DFT results

[r2SCAN+DMFT at 600 K with a fixed double counting, paramagnetic] Be6 Co5 Cu3 in P4/mmm, #123, double counting: fixed, bands: r2scan, kelvin: 600: band gap of the paramagnetic state from DMFT = 0.0 eV, DMFT long-time local moment along one axis in the paramagnetic state, maximum over sites = 1.03 Bohr magnetons, maximum DMFT instantaneous local moment √⟨m_z²⟩ = 1.63 Bohr magnetons
[r2SCAN meta-GGA] Cs5 Ge2 S6 Te1 in P2₁/c, #14: volume = 37 Å3/atom
[r2SCAN meta-GGA] Li2 Mo1 Te3 in Pc, #7: volume = 26 Å3/atom
[r2SCAN meta-GGA] NaMnFeO5 in Cmc21: maximum magnetic moment on an individual atom = 2.32 Bohr magnetons, spontaneous magnetization = 0.00 T, energy by which FM order is favored over the best competing order = -43 meV per magnetic atom
[r2SCAN meta-GGA] Ni8 Pt1 in I4/mmm, #139: volume = 11 Å3/atom
[r2SCAN meta-GGA] zirconium(IV) nitride in R3̄m, #166: crystallographic density D_x = 6.35 g cm⁻³, E_coh per atom = 6.93 eV atom⁻¹; vs experiment: Zr3N4 (phase not stated): density = 5.9 g/cm³
[r2SCAN meta-GGA] Al3 Nb1 O6 in P2₁/m, #11: net spin moment = 0.0 μ_B/atom
[r2SCAN meta-GGA] Ti2Zn3Si in C2/c (remark: the magnetic order is undecided): net spin moment = 0.0 μ_B/atom
[r2SCAN meta-GGA] Al1 Fe8 in R3̄, #148, (112̄6)-oriented surface: workfunction = 4.1 eV
[r2SCAN meta-GGA] bcc iron in Im3̄m, #229: tensile strain at maximum stress = 16 %, ideal tensile strength along ⟨100⟩ = 8.70 GPa
[r2SCAN meta-GGA] MnFe8 in I4/mmm, (001) surface: surface energy σ = 2.3 J/m^2
[r2SCAN meta-GGA] Nb₄SiC₃ MAX phase: crystallographic density D_x = 7.19 g cm⁻³, formation energy ΔE_cp relative to the most competing phases = 57 meV/atom, E_coh per atom = 7.27 eV atom⁻¹, density of states at the Fermi energy = 0.45 per eV per atom
[r2SCAN+rVV10] O1 Se1 V1 in Pnma, #62: net spin moment = 0.5 μ_B/atom
[r2SCAN meta-GGA] Ba2 Hf1 N5 Re1 in Cmcm, #63: volume = 17 Å3/atom
[r2SCAN meta-GGA] scheelite YLF: volume = 12 Å3/atom; vs experiment: volume = 11.93 Å³/atom (diffraction)
[r2SCAN meta-GGA] W3Ni in Pm-3n: crystallographic density D_x = 17.36 g cm⁻³, formation energy ΔE_cp relative to the most competing phases = 196 meV/atom, E_coh per atom = 6.97 eV atom⁻¹, density of states at the Fermi energy = 0.99 per eV per atom
[r2SCAN+U] Mg1 O4 Ti2 in I4₁/a, #88: spin-spiral energy gain over the lowest collinear state = 0.0 meV per magnetic atom, relative reduction in the energy cost of a spin twist due to competing magnetic couplings = 5 %, canting angle from collinear alignment of the spin spiral's closest spins that rotate relative to each other = 0.00 °, spin rotation per unit length along the spiral propagation direction = 0 ° per nm
[r2SCANh] Cs1 Fe1 Mo1 O5 in Pnma, #62: net spin moment = 0.0 μ_B/atom
[HSE06 hybrid DFT] Co1 O2 Sr1 in I4̄2d, #122: HSE06 mean altermagnetic band splitting = 0.013 eV
[r2SCAN meta-GGA] ScMnSi in Pnma: K_0 = 91 GPa
[r2SCAN meta-GGA] Gd1 In2 O4 in R3̄m, #166: ΔH_f = -2.3 eV atom⁻¹
[the RPA on formation and cohesion (on r2SCAN's orbitals)] beryllium molybdate in I4̄, #82: RPA energy of formation ΔE_f = -2.21 eV atom⁻¹, E_coh (RPA) = 5.44 eV atom⁻¹
[r2SCAN meta-GGA] Mg3 Ru2 in P4₁32, #213: volume = 16 Å3/atom; vs experiment: volume = 16.68 Å³/atom (293 K, diffraction)
[r2SCAN meta-GGA] Al9 Mn4 in P6₃/mmc, #194 (remark: the magnetic order is undecided): net spin moment = 0.0 μ_B/atom
[r2SCAN meta-GGA] B1 N3 Zn3 in P2₁3, #198: volume = 11 Å3/atom
[HSE06 hybrid DFT] Ba3 Ir2 K1 Nb1 O12 in R3m, #160: theoretical energy band gap = 1.8 eV
[r2SCAN meta-GGA] GaRuNbO6 in P-1: volume = 11 Å3/atom
[r2SCAN meta-GGA] bismuth uranate in P3̄m1, #164: ΔH_f = -2.2 eV atom⁻¹
[r2SCAN+U] Al1 Fe1 Ga1 O6 Rh1 in Cm, #8: K_0 = 185 GPa
[r2SCAN meta-GGA] Nb10V14InSn7H2 in Cmmm, (201) surface: surface energy σ = 1.9 J/m^2
[r2SCAN+rVV10] S3 Sb1 Sc1 in Pnma, #62: ΔH_f = -1.2 eV atom⁻¹
[r2SCAN meta-GGA] Mn13 N24 Si11 in P4̄, #81: net spin moment = 0.1 μ_B/atom